Simulation summary

Ba3NiO6Rh [R-3c, rhombohedral]; r²SCAN; theoretical E_CBM − E_VBM over the mesh k-points only (may exceed the true E_g, taken as 0 if below 0.1 eV) 0.00 eV
cubic MoNa2O4, (001) biaxial strain, ε = +2%; CHGNet 0.3.0 (machine-learned potential); energy relative to the unstrained structure 2.741 meV per atom; ⟨σ_∥⟩ (tension positive) 1.454 GPa
CuPt-ordered GaInSb2; PBEsol; ΔE_f -0.08 eV atom⁻¹
Cd3S4Zn [P3m1, trigonal]; PW91; theoretical band gap 1.15 eV
W3AlC2 [P63/mmc]; PBEsol; atomic volume 12.3 Å³/atom
cubic AsB [F-43m, cubic], under biaxial strain of +1% in the (001) plane, other dimensions fixed; PBE; lowest optical phonon frequency at Γ (imaginary shown as negative) 664.9 cm⁻¹; mean clamped-ion dielectric constant 9.961
MoP [P6_3/mmc, hexagonal], (0001) biaxial strain, ε = +1%; SevenNet-l3i5 (machine-learned potential) (remark: without LO-TO splitting); highest Γ-point phonon frequency 395 cm⁻¹ [expt.: unstrained MoP (P-6m2): highest zone-centre phonon = 409 cm⁻¹ (single crystal, Raman at room temperature)]
Sr3WV2O9 [P63/mmc]; r²SCAN; net spin moment 0.00 Bohr magnetons per atom
Mn6Si2Sr3 [I-42m, tetragonal]; PBE; unit cell dimension a 9.445 Å; c-axis length 9.615 Å
Ni3Pb2Pt3 [P-4m2, tetragonal]; LDA (remark: doubtful); average DOS within approximately ±0.2 eV of the Fermi level 0.368 states/eV per atom
α-MnSe [Fm-3m, cubic]; HSE06 (remark: not the ground state); largest on-site spin moment 4.541 Bohr magnetons
C3GeSnTi3 [P3m1, trigonal]; rev-vdW-DF2; average DOS within approximately ±0.2 eV of the Fermi level 0.564 states/eV per atom
high quartz (O2Si); PBEsol; atomic volume 13.9 Å³/atom [expt.: volume = 13.23 Å³/atom (diffraction)]
GeO4Sn [Cmmm, orthorhombic]; LDA (remark: doubtful); static dielectric constant κ 12.9
C4Cr3Hf3 [P3m1, trigonal]; PBEsol; atomic volume 12.1 Å³/atom
Ti2GeSi3 [C222], +1.5% uniaxial strain along [001]; PBE; theoretical band gap 0.00 eV